compound & space group & system & measured & functional & remark & result \\
\hline
zinc-blende gallium antimonide & F-43m, no. 216 & at the r2SCAN+rVV10 geometry & refractive index 3.8 (at 10600 nm, 298 K) & DFT (r2SCAN) & of the electrons alone, at long wavelengths & refraction index 3.90; birefringence magnitude 0.000 \\
CaGeO3 perovskite & Pnma & - & a = 5.27 Å (single crystal, 295 K, single-crystal XRD, on the paper's own axes) & BEEF-vdW & - & cell length a 5.383 Å; unit cell dimension b 7.567 Å; cell parameter along the c axis 5.342 Å \\
barium nickel tantalate & P-3m1, no. 164 & - & a = 5.755, c = 7.075 Å (diffraction) & r2SCAN+U & - & cell length a 5.764 Å; cell parameter along the c axis 7.091 Å \\
Co2FeSi & Fm-3m, no. 225 & - & formation enthalpy -154 kJ/mol, or -0.398 eV/atom (powder, 298 K, high-temperature direct synthesis calorimetry) & PBE+D3 & - & E_form -0.41 eV/atom \\
olivine lithium nickel phosphate & - & - & - & rev-vdW-DF2 & - & E_form -1.96 eV/atom \\
cyclohexasulfur (sulphur) & - & - & a = 10.818, c = 4.28 Å & r2SCAN+D4 & - & cell length a 10.761 Å; cell parameter along the c axis 4.232 Å \\
marcasite chromium diantimonide & - & - & ordered moment 1.94 μB (marcasite/loellingite type, for Cr, 4 K, neutron diffraction) & DFT (r2SCAN) & - & μ_spin(Cr) 3.08 μ_B \\
X2 phase yttrium monosilicate & - & - & optical gap 6.69 eV (8 K) & HSE06+D3 & - & calculated E_g 6.65 eV \\
KZn4(BO3)3 & P2/c, no. 13 & - & - & r2SCANh & - & calculated E_g 4.39 eV \\
chalcopyrite CdGeP2 & I-42d & - & volume 22.15 Å³/atom (diffraction) & DFT-PBEsol & - & V/N 22.1 Å3/atom \\
lithium gallium oxide & Pna21, no. 33 & - & volume 10.75 Å³/atom (diffraction) & B3LYP & - & V/N 11.0 Å3/atom \\
B1 lead(II) selenide & - & - & zone-centre TO phonon 44 cm⁻¹ (300 K) & revPBE & too near zero to be told from an imaginary frequency; without LO-TO splitting & ω_max(Γ) 7 cm-1 \\
CdCl2 & R-3m & - & - & r2SCAN+D4 & - & NAC-corrected ω_max at Γ 237 cm-1 \\
hausmannite (trimanganese tetroxide) & - & - & - & B3LYP & - & calculated E_g 3.19 eV \\
Bi2O2Se & I4/mmm & - & a = 3.88, c = 12.16 Å (tetragonal layered) & DFT (r2SCAN) & - & cell length a 3.893 Å; cell parameter along the c axis 12.287 Å \\
yttrium tetraboride & P4/mbm, no. 127 & - & a = 7.09, c = 4.01 Å (tetragonal D1e) & DFT-PBEsol & - & cell length a 7.063 Å; cell parameter along the c axis 3.990 Å \\
nickel monoboride & Cmcm, no. 63 & - & volume 8.02 Å³/atom (diffraction) & r2SCAN+D4 & - & V/N 7.8 Å3/atom \\
silver tantalate & R3c, no. 161 & - & volume 12.10 Å³/atom (diffraction) & BLYP & - & V/N 12.9 Å3/atom \\
szomolnokite (FeSO4·H2O) & C2/c, no. 15 & - & formation enthalpy -1243 kJ/mol for FeH2SO5 (298.15 K, compiled experimental value) & B3LYP & - & E_form -1.38 eV/atom \\
schreibersite (triiron phosphide) & - & - & formation enthalpy -40 kcal/mol (298 K) & HSEsol & - & E_form -0.26 eV/atom \\
hexagonal MnPtGa & P63/mmc & - & - & LAK & - & μ_spin(Mn) 4.14 μ_B \\
Cs4Ge(P2Se6)2 & Pca21, no. 29 & - & - & vdW-DF3-opt2 & - & E_form -0.56 eV/atom \\
NaAsS2 & P21/c, no. 14 & - & volume 23.13 Å³/atom (diffraction) & vdW-DF2 & - & V/N 25.3 Å3/atom \\
willemite (zinc silicate) & - & - & formation enthalpy -1644 kJ/mol (willemite, 298 K) & HSE06+D3 & - & E_form -2.18 eV/atom \\